Benchmark for Chevrel-phase NaMo6Se8

Volume: calculated: DFT (LDA) 19.61 Å³/atom; PET-OMat-S (machine-learned potential) 21.65 Å³/atom; PET-MAD-S 1.6 (machine-learned potential) 21.43 Å³/atom; GFN1-xTB (tight binding) 20.23 Å³/atom; r2SCAN+rVV10 20.85 Å³/atom; DFT (PBEsol) 20.23 Å³/atom; MACE-MPA-0 (machine-learned potential) 21.48 Å³/atom; DFT (r2SCAN) 21.43 Å³/atom | lab: 20.66 Å³/atom (300 K, diffraction)
Lattice constant a: calculated: DFT (PBEsol) 9.474 Å; DFT (r2SCAN) 9.708 Å | lab: 9.572 Å (300 K, diffraction)
Lattice constant c: calculated: DFT (PBEsol) 11.72 Å; DFT (r2SCAN) 11.81 Å | lab: 11.716 Å (300 K, diffraction)